Calculated properties

## corundum-type titanium(III) oxide
optB88-vdW results
lattice constant a: 5.095 Å
unit cell dimension c: 13.915 Å
observed: a = 5.14, c = 13.58 Å (D5_1 type (corundum))

## Ta (space group Im-3m)
r²SCAN+D4 results
lattice constant a: 3.301 Å
observed: a = 3.3 Å (bcc, bulk)

## hP12-tungsten diboride
HSEsol results
lattice constant a: 2.995 Å
unit cell dimension c: 13.821 Å
observed: a = 2.981 Å (powder, 300 K, X-ray diffraction)

## Ba2BiInSe5 (space group Cmc21)
r2SCAN results
lattice constant a: 4.349 Å
unit cell dimension b: 19.355 Å
unit cell dimension c: 13.371 Å
observed: a = 4.328, b = 19.117, c = 13.181 Å (293 K, diffraction, on the paper's own axes)

## alpha-SnS (space group Pnma)
LAK results
lattice constant a: 11.955 Å
unit cell dimension b: 3.992 Å
unit cell dimension c: 4.813 Å
observed: a = 11.4, b = 4.091, c = 4.21 Å (diffraction, on the paper's own axes)

## CsDyCdSe$_3$ (space group Cmcm)
revPBE+D3 results
lattice constant a: 4.204 Å
unit cell dimension b: 15.921 Å
unit cell dimension c: 10.993 Å
observed: a = 4.242, b = 15.827, c = 11.083 Å (153 K, diffraction, on the paper's own axes)

## 1T-VSe2 (space group P-3m1)
r²SCANh results
lattice constant a: 3.443 Å
unit cell dimension c: 6.430 Å
observed: a = 3.35, c = 6.1 Å (1T)

## Heusler Ni$_2$VGa
LAK results
lattice constant a: 5.824 Å
observed: a = 5.806 Å (diffraction)

## LiBH4 (space group Pnma)
r2SCAN results
lattice constant a: 7.169 Å
unit cell dimension b: 4.368 Å
unit cell dimension c: 6.576 Å

## Bi$_{12}$TiO$_{20}$ (space group I23)
HSE06 results
lattice constant a: 10.240 Å
observed: a = 10.174 Å (sillenite, single crystal)

## tetragonal SrC2 (space group I4/mmm)
PBEsol results
lattice constant a: 4.050 Å
unit cell dimension c: 6.744 Å
observed: a = 4.12, c = 6.72 Å (CaC2 type)

## trigonal magnesium antimonide
PBEsol results
lattice constant a: 4.548 Å
unit cell dimension c: 7.187 Å
observed: a = 4.582, c = 7.244 Å (hexagonal)

## NdB4 (space group P4/mbm)
PBE results
lattice constant a: 7.237 Å
unit cell dimension c: 4.121 Å
observed: a = 7.22, c = 4.103 Å (295 K, powder XRD)

## Li$_2$MoO$_3$(TeO$_3$) (space group P2$_1$/c)
vdW-DF-cx results
lattice constant a: 5.367 Å
unit cell dimension b: 12.991 Å
unit cell dimension c: 8.464 Å
lattice parameter β: 124.78 °

## Li$_2$ZnGe (space group F$\bar{4}$3m)
revPBE results
lattice constant a: 6.236 Å
observed: a = 6.123 Å (cubic, single crystal, 298 K, single-crystal X-ray diffraction)

## zinc antimonate (space group P4$_2$/mnm)
rev-vdW-DF2 results
lattice constant a: 4.718 Å
unit cell dimension c: 9.403 Å
observed: a = 4.66, c = 9.24 Å (tetragonal)

## BaV$_2$O$_6$·H$_2$O (space group P2$_1$2$_1$2$_1$)
RPBE results
remark: it relaxed far from the starting structure
lattice constant a: 7.606 Å
unit cell dimension b: 9.221 Å
unit cell dimension c: 11.010 Å

## topaz-OH (Al$_2$SiO$_4$(OH)$_2$) (space group Pnma)
revTPSS results
lattice constant a: 8.989 Å
unit cell dimension b: 8.561 Å
unit cell dimension c: 4.688 Å

## rock-salt CaS (space group Fm-3m)
HSEsol results
lattice constant a: 5.646 Å
observed: a = 5.697 Å

## antifluorite potassium oxide (space group Fm$\bar{3}$m)
PBE+D3 results
lattice constant a: 6.363 Å
observed: a = 6.44 Å (fluorite, X-ray diffraction)

## orthorhombic antimony selenide (space group Pnma)
rVV10 results
lattice constant a: 12.128 Å
unit cell dimension b: 4.090 Å
unit cell dimension c: 11.698 Å
observed: a = 11.68 Å (300 K, on the paper's own axes)

## mercury telluride (space group F$\bar{4}$3m)
HSE06 results
lattice constant a: 6.564 Å
observed: a = 6.453 Å (zincblende, 300 K)

## ruthenium dioxide (space group Pa$\bar{3}$)
vdW-DF2 results
lattice constant a: 4.985 Å
observed: a = 4.859 Å (time-of-flight neutron powder diffraction)

## TiCoSn (space group F-43m)
AM05 results
lattice constant a: 5.868 Å
observed: a = 5.997 Å (C1_b half-Heusler, 298 K)

## zinc-blende CdS (space group F-43m)
PBE results
lattice constant a: 5.927 Å
observed: a = 5.83 Å (zincblende, 300 K)

## alpha-zirconium monosilicide (space group Pnma)
HSE06 results
lattice constant a: 7.003 Å
unit cell dimension b: 3.780 Å
unit cell dimension c: 5.284 Å
observed: a = 6.993, b = 3.784, c = 5.3 Å (powder, Debye-Scherrer XRD, on the paper's own axes)

## CsBiGeS$_4$ (space group P2$_1$/c)
vdW-DF3-opt2 results
lattice constant a: 6.554 Å
unit cell dimension b: 6.819 Å
unit cell dimension c: 18.949 Å
lattice parameter β: 111.91 °

## chalcopyrite ZnSiAs2 (space group I-42d)
r²SCAN+rVV10 results
lattice constant a: 5.586 Å
unit cell dimension c: 10.893 Å
observed: a = 5.61, c = 10.88 Å (chalcopyrite, 298 K)

## BST50 (space group Fm$\bar{3}$m)
LAK results
lattice constant a: 7.967 Å

## D019 Mg$_3$Cd
PBE0 results
lattice constant a: 6.306 Å
unit cell dimension c: 5.071 Å
observed: a = 6.28, c = 5.08 Å (DO19)

## ceria (CeO2) (space group Fm-3m)
r²SCAN+D4 results
lattice constant a: 5.426 Å
observed: a = 5.41 Å (fluorite, X-ray diffraction)

## iron pyroborate (space group P$\bar{1}$)
MS2 results
lattice constant a: 3.282 Å
unit cell dimension b: 6.083 Å
unit cell dimension c: 9.310 Å
α: 104.03 °
lattice parameter β: 90.62 °
unit cell angle ∠(a, b): 91.82 °
observed: a = 3.231, b = 6.157, c = 9.355 Å (single crystal, single-crystal diffraction, on the paper's own axes)